First-principles data

ordered In0.5Al0.5Bi (P2/m) was studied in r²SCAN+rVV10, where its atomic volume equals 34 Å^3/atom.
tetragonal Cs$_3$F$_8$Re (I4/mmm, no. 139) was studied in r²SCAN, where its atomic volume equals 20 Å^3/atom.
TcAg2Zn (P4/nmm) (no spin) was studied in r²SCAN, where its crystallographic density D$_x$ equals 10.00 g cm⁻³, its atomisation energy per atom equals 3.40 eV per atom and its DOS at E$_F$ equals 0.323 per eV per atom.
Within r²SCAN, rhombohedral IrNi(0001) (R$\bar{3}$m, no. 166) is found to have a surface energy per unit area of 2.2 J m-2.
CuF2 (I41/amd) was studied in r²SCAN, where its maximum local magnetic moment equals 0.72 μ_B, its net magnetization equals 0.00 T and its magnetic energy difference ΔE = E$_{other}$ − E$_{FM}$ (lowest-energy other order) equals -59.9 meV per magnetic atom. In the lab, CuF2 (monoclinic distorted rutile, P21/c) shows an ordered moment of 0.75 μB (for Cu, neutron powder diffraction).
Within a fit to the RPA's screening (on r²SCAN's bands), tetragonal BaK$_2$O$_4$ (I4/mmm, no. 139) is found to have a range-separation parameter of 1.09 Å⁻¹.
Within r²SCAN, orthorhombic F$_6$InMoV (Ima2, no. 46) is found to have a formation energy per atom of -2.6 eV per atom.
monoclinic Al$_2$FeNiS$_5$ (C2/m, no. 12) was studied in r²SCAN+rVV10, where its atomic volume equals 19 Å^3/atom.